Simulation summary

CsZnAs [C2/m], (0 1 0) face, 10.4 Å slab
functional: HSE12s
E_vac − E_VBM: 3.64 eV

La3Pt9AlB2 [P-3m1], Sr incorporated on the La sublattice (SrLa) (6-fold site), 1 out of 6
functional: r2SCAN
remark: doubtful: the cell, or its vacuum, may be too small for this result
doped-site bond distance d_avg, averaged over the 6 nearest neighbours: 3.050 angstrom

CaCuAl [P31m], Zn incorporated on the Al sublattice (ZnAl), 1 out of 9
functional: r2SCAN
a-axis lattice constant: 7.012 angstrom
lattice parameter c: 4.184 angstrom
doped-site bond distance d_avg, averaged over the 6 nearest neighbours: 2.780 angstrom
relative variation of the volume per atom: -0.135 %

SrYCuS3 [P21/m], (0 1 0) face, 5.8 Å slab
functional: HISS
calculated electronic band gap: 2.48 eV

ScZrSi [P4/nmm], neutral O interstitial defect (O_i), calculated in a cell of 24 atoms
functional: r2SCAN
density of states within about 0.4 eV of the Fermi energy: 0.631 states/eV per atom

Y2VRh3 [R-3m]
functional: PET-OMAD-S (machine-learned potential)
Voigt–Reuss–Hill shear modulus: 50.26 GPa
polycrystalline Young's modulus (Hill): 135.2 GPa
second-order elastic constant C11: 235.9 GPa
second-order elastic constant C12: 80.99 GPa
second-order elastic constant C13: 107.0 GPa
second-order elastic constant C33: 253.3 GPa

Sn2SSeTe2 [C2/m]
functional: LDA
density of states within about 0.4 eV of the Fermi energy: 0.322 states/eV per atom

MnNiSn [F-43m], (110) surface, 6.1 Å film
functional: SevenNet-0 (machine-learned potential)
surface energy: 1.10 J/m^2

Co2FeGe [Pm-3m]
functional: HSE06
remark: doubtful: it includes the strain energy of another functional's geometry
enthalpy of formation: -0.29 eV/atom
experimental value: Co2FeGe (Fm-3m): formation enthalpy -46.39 kJ/mol (powder, 298 K, high-temperature direct synthesis calorimetry)

CuGa2Te4, (101) film, approximately 10 Å thick, indexed in the ordered unit cell, with S on the outermost Te sites
functional: r2SCAN
electron work function: 5.72 eV

Na2ThP2 [P-3m1], (11-20) face, 10.9 Å slab
functional: r2SCAN
E_vac − E_VBM: 3.82 eV

RaCa2Sb2 [P-3m1]
functional: HISS+SOC
calculated electronic band gap: 1.86 eV

Li2O [Fm-3m], Sn substituting for Li, 1 in 16
functional: r²SCAN+rVV10
substitution energy: 6.23 eV

Mg3V2O8 [R-3m]
functional: HISS
calculated electronic band gap: 6.00 eV
experimental value: Mg3V2O8 (Cmce): optical gap 3.85 eV (fundamental absorption boundary, optical absorption)

Mn9SiGe2 [P-3m1]
functional: r2SCAN
enthalpy of formation: -0.10 eV/atom

ScIrAu2 [P4/mmm], Hf incorporated on the Sc sublattice (HfSc), 1 out of 8
functional: LDA
density of states within about 0.4 eV of the Fermi energy: 0.215 states/eV per atom